Computed values

With r2SCAN+rVV10, we obtain for AgCd2GaSe4 (I-42m, No. 121) a theoretical minimum direct band gap of 0.88 eV. Experiment gives AgCd2GaSe4 (Pmn21) a band gap of 1.7 eV (293 K, optical absorption edge).

With r2SCAN+U, we obtain for BaV3O8 (P-1, No. 2) (600 K) a third-order force as a percentage of the second-order force for classical thermal displacements of 22, a percentage contribution of four-phonon processes to the scattering of heat-carrying phonons of 13 and a percentage of κ_lat carried by phonon coherences of 36.